DFT results

Calculations on the trigonal MgGeSb2 (11-20) surface in P3m1 (8.9 Å thick) with PET-OMAD-S (machine-learned potential) yield a surface energy γ of 0.26 J/m2.
With LDA, we obtain for a neutral vacant Ta site (VTa) (next to 5 Pd and 9 Ta) in tetragonal Ta-Pd compound Ta3Pd2 in I4/mmm (25 atoms/cell) a density of states N(E) averaged over approximately EF ± 0.4 eV of 0.791 states/eV per atom.
With LDA, we obtain for a (110)-oriented surface of tetragonal Zr4TiC5 (zirconium titanium carbide) in I4/mmm (9.2 Å thick) (remark: doubtful: it includes the strain energy of another functional's geometry) a surface energy γ of 1.95 J/m2.
With PBEsol+SOC, we obtain for cubic Mn-Co-Al compound Mn2CoAl in F-43m (remark: doubtful: the moment doesn't fit the electron count, so bands are partly filled on this k-mesh) a maximum local spin moment of 3.056 Bohr magnetons and a max. abs. orbital moment on a single atom of 0.061 Bohr magnetons.
With PBEsol, we obtain for a neutral vacant Ge site (VGe) (site 2 of 11) in trigonal Ge11Si5 in P3m1 (Si-rich environment, 48 atoms per supercell) a defect formation enthalpy ΔHf of 2.21 eV.
With HSE06, we obtain for N replacing O (NO) (3-fold site) in monoclinic AgPd2AuO4 (silver palladium gold oxide) in P2/m (sublattice concentration 1/12) a calculated widest band gap in the vicinity of the Fermi level of 0.311 eV and a calculated ε(lowest unoccupied) − ε(highest occupied) of 0.000 eV.
Calculations on a neutral vacant As site (VAs) (site 1 of 2) in triclinic Ga6NP3As2 in P1 (24-atom supercell, referenced to the pure elements) with WC (remark: doubtful: it includes the strain energy of another functional's geometry) yield a defect formation enthalpy ΔHf of 2.02 eV.
Calculations on Hg substituting for Al in Ga2AlAsSe3 in Cm (1 in 6) with r2SCAN+D3(BJ)-ATM (remark: doubtful) yield a cell spin magnetic moment of 0.250 Bohr magnetons and a maximum local spin moment of 0.049 Bohr magnetons.
With optB86b-vdW, we obtain for neutral Au on the Cu site (AuCu) (next to 1 Au, 1 In and 6 Sn) in rhombohedral Au-Cu-In-Sn compound Au2Cu3InSn6 in R-3 (24-atom supercell, referenced to the pure elements) (remark: doubtful: it includes the strain energy of another functional's geometry) a defect formation enthalpy ΔHf of -0.19 eV.
With r²SCAN, we obtain for a neutral vacant O site (VO) in tetragonal CdFe2O4 (cadmium iron oxide) in I4_1/amd (28 atoms/cell) a mean radial displacement of the defect's first coordination shell (positive outward) of -0.081 Å and a maximum host-atom displacement of 0.474 Å.
With LDA, we obtain for Bi substituting for S in chalcopyrite CuGaS2 in I-42d (1 in 16) (remark: doubtful) a cell spin magnetic moment of 0.000 Bohr magnetons and a maximum local spin moment of 0.000 Bohr magnetons.
Calculations on rhombohedral SrCa3Hf4Sb8 (strontium calcium hafnium antimonide) in R-3m with PBEsol yield a density of states N(E) averaged over approximately EF ± 0.4 eV of 0.258 states/eV per atom and an energy relative to the composition-weighted average of CaHfSb2 and SrHfSb2 in their R-3m forms of 4.405 meV/atom.
Calculations on Sn replacing vanadium (Sn_{V}) in CsCl-type VRu (sublattice concentration 1/16) with r²SCAN yield a substitution energy of 0.33 eV.
With r²SCAN, we obtain for orthorhombic Pt3Si a formation energy from the elements of -0.53 eV atom⁻¹. When Pt3Si (phase not stated) is measured, the formation enthalpy is -210.9 kJ/mol.
Calculations on the (100) surface of Ga3AlBAs5 in Imm2 (3.8 Å film) with r²SCAN yield a surface energy γ of 0.58 J/m2.
Calculations on monoclinic Mg3ZnCd2S3Se3 in Cm with r²SCAN yield a harmonic average of the effective mass of holes over crystal directions of 0.535 m_0 and an energy relative to the composition-weighted average of MgZnSSe and MgCdSSe in their Cm forms of -2.796 meV/atom.
With r2SCAN+SOC, we obtain for the (100) surface of AuAg2In in I4/mmm (4.1 Å film) a calculated VBM–CBM gap of 0.00 eV.
Calculations on Co5Pd2 in C2/m with r²SCAN yield a lattice constant a of 8.520 Å, a unit-cell edge length b of 2.605 Å, a length of lattice vector c of 7.678 Å, a calculated density of 9.920 g/cm^3, an average nearest-neighbor distance ⟨dNN⟩ of 2.477 Å and an angle between the a and c axes of the conventional cell of 94.40 deg.
Calculations on a sheet of BiSbSe2Te in R3m (1 layer) with HSE06@PBE yield a calculated VBM–CBM gap of 1.34 eV. In experiments on bulk BiSbSe2Te (tetradymite solid solution, R-3m), the band gap is 0.3 eV (77 K, scanning tunneling spectroscopy).
Calculations on the hexagonal Laves phase NbCr2 (10-10) surface (4.2 Å thick) with PBEsol yield a density of states N(E) averaged over approximately EF ± 0.2 eV of 1.392 states/eV per atom.
With PBEsol+DMFT, we obtain for the (10-10) surface of Co3Zn in R-3m (4.3 Å film) a max. long-lived d moment (PM state) of 1.414 Bohr magnetons, a maximum instantaneous local moment of a d shell of 1.778 Bohr magnetons and a quasiparticle mass enhancement of 3.050.
Calculations on a (101)-oriented surface of tetragonal Cu2ZnBr4 (copper zinc bromide) in I-42m (10.0 Å thick) with EV93 yield an electron affinity (EA) of 3.05 eV.
With BEEF-vdW, we obtain for Ni replacing Nb (NiNb) in fergusonite LaNbO4 in C2/c (sublattice concentration 1/4) a cell spin magnetic moment of 5 Bohr magnetons and a maximum local spin moment of 2.048 Bohr magnetons.
Calculations on the (110) surface of Li2O in Fm-3m (4.9 Å film) with HSE06 yield a calculated VBM–CBM gap of 4.35 eV. In experiments on bulk Li2O (Fm-3m), the band gap is 8.0 eV (single crystal).
Calculations on the orthorhombic V-W-Ru compound V3WRu2 (010) surface in Cmmm (19.1 Å thick) with LDA yield a work function φ of 4.98 eV.
Calculations on orthorhombic Ta-Mo-Rh-Co compound TaMoRhCo in Fmmm with PBEsol yield a formation energy from the elements of -0.20 eV atom⁻¹.
With HSE06, we obtain for the (110) surface of Hf3TiPd2 in P4mm (4.6 Å film) a density of states N(E) averaged over approximately EF ± 0.2 eV of 0.706 states/eV per atom.
With vdW-DF3-opt2, we obtain for orthorhombic Ca2ZnO3 (calcium zinc oxide) in Immm (remark: doubtful) a harmonic average of the effective mass of holes over crystal directions of 1.378 m_0.
Calculations on the monoclinic In2Ga2S3Se3 (100) surface in C2 (9.5 Å thick) with r²SCAN yield an electron affinity (EA) of 4.91 eV.
Calculations on La substituting for Ca in CaTaAs2 in R-3m (1 in 7) with HSE06 yield a density of states N(E) averaged over approximately EF ± 0.4 eV of 0.350 states/eV per atom.
Calculations on tetragonal Ni-Au-Zn compound NiAu2Zn in P4mm with PET-OMat-S (machine-learned potential) yield a bulk elastic modulus of 135 GPa.
With r²SCAN, we obtain for the (100) surface of VPd2NiGe2 in P21/m (12.4 Å film) an average nearest-neighbor distance ⟨dNN⟩ of 2.485 Å, a slab thickness d between the centres of the outermost atoms of 10.31 Å and a minimum nearest-neighbour distance of 2.371 Å.